{"compound": "TiMoC", "space_group": "P3m1", "system": "(11-20) surface, 6.0 Å film", "method": "r²SCAN+rVV10", "remark": "doubtful: it includes the strain energy of another functional's geometry", "surface energy [J m⁻²]": 3.54}
{"compound": "chalcopyrite CuGaS2", "space_group": "I-42d", "system": "(110) surface, 3.8 Å film", "method": "PBEsol", "surface energy [J m⁻²]": 0.44}
{"compound": "α-manganous sulfate", "method": "PBE", "V/N [A^3/atom]": 12.7, "experiment": "volume = 12.09 Å³/atom (diffraction)"}
{"compound": "ordered BiSbSe0.5S0.5Te2", "system": "isolated sheet", "method": "PBEsol", "remark": "doubtful", "CBM depth below vacuum [eV]": 5.00}
{"compound": "rhombohedral ordered Hf1.5Ti0.5CN", "space_group": "R3m", "system": "neutral antisite nitrogen on the carbon sublattice (next to 3 Hf and 3 Ti), 32-site supercell, all Δμ = 0 relative to the elemental phases", "method": "SevenNet-l3i5 (machine-learned potential)", "defect formation energy [eV]": -1.61}
{"compound": "PtCoO2", "space_group": "R-3m", "system": "Cu substituting for Co, 25% Cu", "method": "PBEsol", "remark": "doubtful", "total magnetic moment per cell [μ_B]": 1.646}
{"compound": "orthorhombic IrNiGaBi", "space_group": "Pmn21", "system": "(100) surface plane, 7.8 Å slab", "method": "r2SCAN", "surface energy [J m⁻²]": 0.96}
{"compound": "Ge2PBr", "system": "neutral Br vacancy in a sheet, under +2% of biaxial strain in its plane, 32-atom cell", "method": "PBE", "remark": "doubtful", "electron work function [eV]": 4.94}